Measurements on CdS (phase not stated) find an electron mass of 0.2 m_e (isotropic). mBJ predicts that CdS (No. 186) has a CBM effective mass of 0.25 m_0.
GGA-PBEsol gives In2Ga3As5 (No. 5) (uniaxial strain ∥ [100]: -3.6%) a maximum first-shell bond length around gallium of 2.464 Å and an average Poisson strain of 1.155 %.
PET-OMat-S (machine-learned potential) gives VMnB8 (No. 10) (remark: without LO-TO splitting) a highest phonon wavenumber at q = 0 (without LO–TO splitting) of 901 cm^-1.
RPBE predicts that SrMgCuAs2 (No. 156) has a cell volume per atom of 24.1 A^3/atom.
In the lab, MnRu2Si (Fm-3m) shows a = 5.887 Å (L21, 298 K). GGA-PBEsol gives Heusler MnRu2Si a crystal density of 9.434 g cm⁻³, an avg. NN distance rNN of 2.536 Å, a unit cell dimension a of 5.856 Å and a mean distance d_avg of the 8 nearest atoms from the Mn site of 2.536 Å.
r²SCAN gives Ti2NiAl5 (No. 3) (P = 16 GPa) a cell volume per atom of 13.5 A^3/atom.
r²SCAN gives Ca3BN2Br3 (R32) (+1% biaxial strain in the (0001) plane) a harmonic average of the effective mass of holes over crystal directions of 3.234 m_0, a total energy per atom referenced to zero strain of 0.679 meV per atom and an average of the two in-plane principal stresses (tension taken as positive) of 0.508 GPa.
When Bi4Si3O12 (I-43d) is measured, the volume is 14.38 Å³/atom (diffraction). MACE-MPA-0 (machine-learned potential) gives Bi4Si3O12 (I-43d) a cell volume per atom of 14.9 A^3/atom.
HSE gives YbMg2SbBi (No. 156) (uniaxial strain ∥ [0001]: -1.5%) (remark: 4f levels left out) a calculated minimum direct energy gap of 1.398 eV.
PET-OMAD-S (machine-learned potential) gives W2Ta2Si3Ge (No. 25) a ΔHf of -0.19 eV/atom.
rev-vdW-DF2 predicts that 2H-PbI2 (P-3m1) (-3% biaxial strain in the (0001) plane) has a softest optical mode frequency at q = 0 (negative if unstable) of 64.73 cm^-1.
DFT-LDA gives ZnSnO2 (No. 99) a softest optical mode frequency at q = 0 (negative if unstable) of 150.6 cm^-1.
Experimentally, unstrained SrSb2O6 (P-31m) has a volume of 14.35 Å³/atom (294 K, diffraction). PET-OMat-S (machine-learned potential) predicts that PbSb2O6-type SrSb2O6 (uniaxial strain ∥ [0001]: -1%) has a cell volume per atom of 15.0 A^3/atom.
r2SCAN+rVV10 gives PtNi7Si8 (No. 8) (uniaxial strain ∥ [010]: +3%) a DOS near EF (about ±0.4 eV) of 0.267 states/eV per atom and a uniaxial normal stress (compression negative) of 2.693 GPa.
SCAN gives chalcopyrite MgSiP2 ([001] axis strained by +1.6%, remaining dimensions unchanged) a harmonic average of the effective mass of holes over crystal directions of 0.367 m_0, a total energy per atom referenced to zero strain of 1.488 meV per atom and a uniaxial normal stress (compression negative) of 1.472 GPa.
Experiment gives unstrained TeO2 (P41212) a static permittivity of 23.4 (single crystal, 298 K). GGA-PBEsol predicts that paratellurite (TeO2) (uniaxial strain ∥ [110]: -2.4%) has a static εr of 25.7.
r²SCAN predicts that CaLaTa2O6 (Fm-3m) has a DOS near EF (about ±0.2 eV) of 0.333 states/eV per atom.
revTPSS gives NbRu4MoC6 (No. 187) ([0001] axis strained by +4.5%, remaining dimensions unchanged) a DOS near EF (about ±0.4 eV) of 0.560 states/eV per atom.
GGA-PBE gives ZrSiGe (No. 22) a cell volume per atom of 17.6 A^3/atom.
GGA-PBE gives Ga3AlO6 (Cm) a shortest Al–neighbor distance in the first coordination shell of 1.888 Å and a maximum first-shell bond length around aluminum of 2.048 Å.
Experimentally, unstrained SnSe2 (P-3m1) has an optical gap of 1.21 eV (300 K, piezoreflectance). HSE gives SnSe2 (No. 122) (lattice parameters set to SnS2 values) a calculated band-gap energy of 2.07 eV.
PET-OMAD-S (machine-learned potential) gives B2 CuSc a longitudinal wave velocity of the polycrystalline aggregate of 5.152 km s⁻¹, an isotropic aggregate VS of 2.734 km s⁻¹ and a Debye temperature from elastic constants of 357.0 K.
GLLB-SC gives Si5Ge3 (P-43m) (-2% biaxial strain in the (110) plane) a calculated minimum direct energy gap of 0.399 eV.
DFT-LDA predicts that Cd3Al (No. 123) has a cell volume per atom of 19.6 A^3/atom.
PBE+D3(BJ) gives W4Se7Te (No. 8) ([010] axis strained by +1.6%, remaining dimensions unchanged) a harmonic average of the effective mass of holes over crystal directions of 0.865 m_0, a total energy per atom referenced to zero strain of 2.919 meV per atom and a uniaxial normal stress (compression negative) of 2.874 GPa.
PET-OMat-S (machine-learned potential) predicts that Ni3Cu3Sn2 (No. 6) ((001) in-plane biaxial strain of +3%) has a cell volume per atom of 14.1 A^3/atom.
GGA-PBE predicts that L12 Fe3Ga (Pm-3m) has a net spin moment of 1.72 μB per atom.
GGA-PBEsol predicts that antifluorite Na2Se (No. 225) has a CBM effective mass of 0.23 m_0.
r²SCAN predicts that Zr3Si5Ge8 (No. 25) has a DOS near EF (about ±0.4 eV) of 0.469 states/eV per atom.
Experimentally, unstrained ZnS (phase not stated) has a static permittivity of 8.6. GGA-PBE predicts that wurtzite ZnS (No. 186) ((0001) in-plane biaxial strain of +1%) has a static εr of 9.4.
PET-MAD-S 1.6 (machine-learned potential) gives W2C (Pbcn) (+2.4% uniaxial strain along [001]) a total energy per atom referenced to zero strain of 5.470 meV per atom and a uniaxial normal stress (compression negative) of 6.065 GPa.
GGA-PBE predicts that MgZnO2 (No. 160) ((10-10) in-plane biaxial strain of +1%) has a static εr of 8.0.